Ni-Fe compound NiFe (space group C2/m, #12), (100) facet, 16.2 Å film by PBEsol -> surface energy σ 2.32 J/m²
C54 TiGe2, (001) facet, 8.7 Å film by PBEsol -> surface energy σ 1.78 J/m²
Cd2ZnSTe2 (space group P3m1), (11-20) surface, 8.6 Å film by LDA -> valence band maximum below the vacuum level 5.58 eV
indium boride (In2B) (space group Pnnm, #58) by LDA (VWN) -> calculated band-gap energy 0.00 eV
W2S3Se (space group Pm, #6), two-dimensional crystal, 1 layer by PET-OMat-S+D3(BJ) (machine-learned potential) -> formation energy -0.76 eV/atom
cadmium telluride (CdTe), (110) facet, 9.3 Å film by PBEsol -> mean NN distance 2.758 angstrom, slab thickness between the outermost nuclei 7.357 angstrom, separation of the closest pair of atoms 2.752 angstrom
2H-TaS2 (space group P63/mmc), sheet, 4 layers by PBE+D3(BJ) -> cleavage energy 0.59 J/m²
rutile TiO2 (space group P42/mnm), (110) surface, 9.6 Å film by PBEsol -> valence band maximum below the vacuum level 7.42 eV [observed: ionisation energy 8 eV ((110) face)]
Be3ZnS2Te2 (space group R3m) by PET-OMat-S+D3(BJ) (machine-learned potential) -> formation energy -0.60 eV/atom
GeSb2Se2Te2 (space group R3m, #160), Pb_{Sb} center (next to 6 Se), 1 in 8 by rVV10 -> lattice parameter a 4.226 angstrom, cell parameter along the c axis 40.62 angstrom, ⟨d⟩ from the doped site to its 6 NNs 3.059 angstrom, volumetric strain based on volume per atom -0.077 %
Sb2Se3 (space group Pnma, #62), two-dimensional crystal, 1 layer by HSE06 (remark: doubtful: the step to a band edge, which was taken from another method's bands, may not hold here) -> calculated direct gap Eg,dir 1.371 eV [observed: bulk Sb2Se3 (orthorhombic, Pnma): smallest direct gap 1.17 eV (298 K)]
lead tin oxide (PbSnO2) (space group P4mm, #99), two-dimensional crystal, 2 layers by rev-vdW-DF2 (remark: doubtful) -> valence band maximum below the vacuum level 3.25 eV
ZrTiSeS5 (space group Pm, #6) by PBE+D3(BJ) -> mean interlayer spacing ⟨d⟩ 8.918 angstrom
calcium zinc copper oxide (Ca3ZnCu2O6) (space group P2/m, #10), H_{i}⁰ center, 24-atom cell, from the pure elements by r2SCAN -> energy of formation 0.33 eV
ZnSe, (10-10) film, about 14 Å thick by HSE06@PBE -> electron affinity (EA) 3.65 eV
GeSi2N4 (space group P21/m), (010) surface, 5.9 Å film by revPBE -> electron affinity (EA) 4.32 eV
scandium indium sulfide (ScInS3) (space group Cm, #8), (010) facet, 5.7 Å film by LDA -> calculated band-gap energy 1.18 eV
rock-salt ScP, (001) facet, 10.6 Å film by PBE -> electron work function 4.36 eV
GaAlPSb (space group R3m, #160) by r2SCAN (remark: doubtful: it includes the strain energy of another functional's geometry) -> formation energy -0.39 eV/atom
Ni2Au (space group C2/m), (100) surface, 13.1 Å film by PBE -> surface energy σ 0.91 J/m²
In4Se3S (space group Cm, #8) by HSE06@PBE -> calculated band-gap energy 1.01 eV
GeSi3 (space group Cm, #8) by PET-OMat-S (machine-learned potential) -> K0 80 GPa
Cd2SSe (space group R-3m), (11-20) surface, 4.0 Å film by r2SCAN -> valence band maximum below the vacuum level 5.59 eV
CeFeSi, (100) film, about 8 Å thick (on the ordered crystal's own axes), with Al for the outermost Si by PBE -> calculated band-gap energy 0.00 eV